Crystal, Symmetry, System, Theory, Remark, Result, measured
AuAg8, I4/mmm, biaxially strained by +1% in the (001) plane, EAM (force field), -, elastic strain energy 0.790 meV/atom; direction-averaged in-plane stress σ_ip (positive for tension) 0.716 GPa, -
Fe4Pd4Pt5, I4/m, -, BEEF-vdW, -, total magnetic moment per atom 1.19 Bohr magnetons per atom, -
Sn4Cd4Te3Se5, Cmm2, -, r2SCAN+rVV10, -, volume per atom 31.0 Å3/atom, -
CS2, Pa-3, biaxially strained by +0.8% in the (001) plane, HSE06+D3, -, density 1.362 g/cm^3; average distance from each atom to its closest neighbor 1.542 Å; shortest S–neighbor distance in the first coordination shell 1.542 Å; distance from sulfur to the furthest atom in its first coordination sphere 1.542 Å; strain perpendicular to the (001) plane -0.715 %, unstrained CS2 (Cmce): density 1.554 g/cm³
ScBiSe3, P21/m, -, HSE06, -, calculated E_g 1.56 eV, -
Y3Al3In2N8, P2/m, in the unit cell of Y3Sc3In2N8, DD-RSH-CAM, -, calculated E_g 2.55 eV, -
Sr2LuAsO6, C2/m, in the unit cell of Sr2LuSbO6, r2SCAN, -, B_0 110 GPa, -
YbPdAs, P-62m, at a pressure of 6 GPa, HSE12, "doubtful: the pseudopotential, basis or grid may have caused an error", N(E) within ~0.2 eV of E_F 0.298 states/eV per atom, -
AuAg4, I4/mmm, -, vdW-DF3-opt2, -, N(E) within ~0.2 eV of E_F 0.243 states/eV per atom, -
InAlN2, P-3m1, -, LDA, -, volume per atom 12.2 Å3/atom, -
In5BSb6, C222, -, PET-MAD-S 1.6 (machine-learned potential), -, heat of formation -0.06 eV per atom, -
MgZr3N4, I4/mmm, -, MACE-MPA-0 (machine-learned potential), -, heat of formation -1.59 eV per atom, -
Hf2Mn3Fe, R-3m, -, GAM, -, total magnetic moment per atom 0.84 Bohr magnetons per atom, -
Cu2GaAlSe4, Aem2, -, HSE06, -, calculated E_g 0.83 eV, "CuAl0.5Ga0.5Se2 (alloy): band gap 2.21 eV (single crystal, 10 K, from A exciton series, wavelength-modulated reflectivity)"
ReNi7, P-6m2, -, LDA, -, calculated E_g 0.00 eV, -
VGaO3, R3c, -, MACE-MPA-0 (machine-learned potential), -, lowest optical-branch frequency at the BZ center (negative for an imaginary mode) 138.3 cm^-1, -
NiAs-type NbS, -, at a pressure of 5 GPa, LDA, -, N(E) within ~0.2 eV of E_F 0.623 states/eV per atom; average Fermi velocity 5.405 10⁵ m/s, -
Mg2AlBiO6, R3, biaxially strained by -0.8% in the (0001) plane, HSE06, -, calculated E_g 3.31 eV, -
Rb5RhTeO2, P4/mmm, in the unit cell of Rb5RhSeO2, PBEsol, -, B_0 26 GPa, -
SrCuAs, P63/mmc, -, vdW-DF-C09, -, heat of formation -0.85 eV per atom, -
C13H9NSe, P212121, -, r2SCAN+D3(BJ), -, volume per atom 10.5 Å3/atom, "volume 10.91 Å³/atom (163 K, diffraction)"
Mn2Co3Si, P63/mmc, -, MACE-MPA-0 (machine-learned potential), -, heat of formation -0.20 eV per atom, -
CrOCl, -, "free-standing 2D crystal, ΔL/L_0 = +1% along the in-plane direction orthogonal to a shortest lattice vector, other dimensions clamped", PBEsol, -, E_vac − E_VBM 5.62 eV, -
RuCo4NiAl2, R-3m, -, PBEsol+DMFT, -, largest screened d-shell local moment in the paramagnetic phase 0.853 Bohr magnetons; largest instantaneous d-electron local moment 1.605 Bohr magnetons; quasiparticle mass enhancement 1/Z 2.438, -